Simulation summary

- Al1 Ti3 [I4/mmm, #139]: PET-OMAD-S (machine-learned potential) Hill shear modulus 54.29 GPa, VRH Young's modulus 139.1 GPa, relative energy E_rel (reference: P63/mmc structure) 24.39 meV per atom, νH 0.281, longitudinal sound speed in the polycrystalline material 6.386 km/s, shear sound speed (polycrystalline) 3.525 km/s [expt.: Al1 Ti3 (P63/mmc): shear modulus = 59 GPa, Young's modulus = 145 GPa (polycrystal, 298 K, stoichiometric binary), Poisson's ratio = 0.31 (polycrystal, 298 K)]
- Pb3 S1 Se3 Zn1 [Amm2, #38]: PET-OMAD-S (machine-learned potential) Hill shear modulus 15.04 GPa, VRH Young's modulus 39.80 GPa, ω_max(Γ) of the simulation cell 232.0 1/cm, νH 0.323, longitudinal sound speed in the polycrystalline material 2.797 km/s, shear sound speed (polycrystalline) 1.429 km/s
- B7P2As3Sb2 [R3m]: PET-OMAD-S+D3(BJ) (machine-learned potential) Hill shear modulus 95.96 GPa, VRH Young's modulus 232.7 GPa, elastic stiffness constant C11 274.5 GPa, elastic stiffness constant C12 68.94 GPa, elastic stiffness constant C13 55.30 GPa, elastic stiffness constant C33 306.6 GPa
- Ba1 F5 Sc1 [P4/mmm, #123]: PET-MAD-S 1.6 (machine-learned potential) Hill shear modulus 46.87 GPa, VRH Young's modulus 122.2 GPa, elastic stiffness constant C11 198.3 GPa, elastic stiffness constant C12 101.7 GPa, elastic stiffness constant C13 46.74 GPa, elastic stiffness constant C33 162.9 GPa
- Si4 Ta1 Zr5 [P4/m, #83]: PET-OMAD-S (machine-learned potential) Hill shear modulus 77.52 GPa, VRH Young's modulus 194.3 GPa, elastic stiffness constant C11 245.3 GPa, elastic stiffness constant C12 80.06 GPa, elastic stiffness constant C13 91.03 GPa, elastic stiffness constant C33 177.8 GPa
- W2RhAg [I4/mmm]: MACE-MPA-0 (machine-learned potential) Hill shear modulus 68.98 GPa, VRH Young's modulus 190.6 GPa, elastic stiffness constant C11 334.0 GPa, elastic stiffness constant C12 314.1 GPa, elastic stiffness constant C13 196.2 GPa, elastic stiffness constant C33 345.8 GPa
- Cl1 Cs1 Li2 Se1 [I4mm, #107]: vdW-DF2 Hill shear modulus 12.87 GPa, VRH Young's modulus 32.33 GPa, elastic stiffness constant C11 47.76 GPa, elastic stiffness constant C12 8.65 GPa, elastic stiffness constant C13 14.13 GPa
- BAl4As4Sb [I-4m2]: PET-MAD-S 1.6 (machine-learned potential) Hill shear modulus 43.12 GPa, VRH Young's modulus 107.6 GPa, elastic stiffness constant C11 125.0 GPa, elastic stiffness constant C12 31.27 GPa, elastic stiffness constant C13 50.83 GPa, elastic stiffness constant C33 126.8 GPa
- Ag2 Ca1 S1 Se3 Si1 [P1, #1]: GGA-PBEsol (remark: doubtful: it relaxed to a cell whose proportions differ from the given one's by over 8%) Hill shear modulus 11.98 GPa, VRH Young's modulus 32.85 GPa, ω_max(Γ) of the simulation cell 488.5 1/cm, mixing energy relative to CaAg2SiSe4 and CaAg2SiS4 in the I222 structure 0.648 meV per atom, νH 0.371, longitudinal sound speed in the polycrystalline material 3.400 km/s
- Ca1 Te2 [I4/mcm, #140]: r²SCAN Hill shear modulus 22.33 GPa, VRH Young's modulus 56.22 GPa, elastic stiffness constant C11 66.16 GPa, elastic stiffness constant C12 49.74 GPa, elastic stiffness constant C13 16.05 GPa
- Ag1 Ni4 Sc1 [F-43m, #216]: PET-OMat-S (machine-learned potential) Hill shear modulus 74.27 GPa, VRH Young's modulus 191.2 GPa, elastic stiffness constant C11 232.3 GPa, elastic stiffness constant C12 108.1 GPa, elastic stiffness constant C44 83.70 GPa, νH 0.287
- CsNaS [P-6m2]: PET-OMAD-S (machine-learned potential) Hill shear modulus 10.20 GPa, VRH Young's modulus 26.36 GPa, elastic stiffness constant C11 42.71 GPa, elastic stiffness constant C12 23.17 GPa, elastic stiffness constant C13 7.00 GPa, elastic stiffness constant C33 35.78 GPa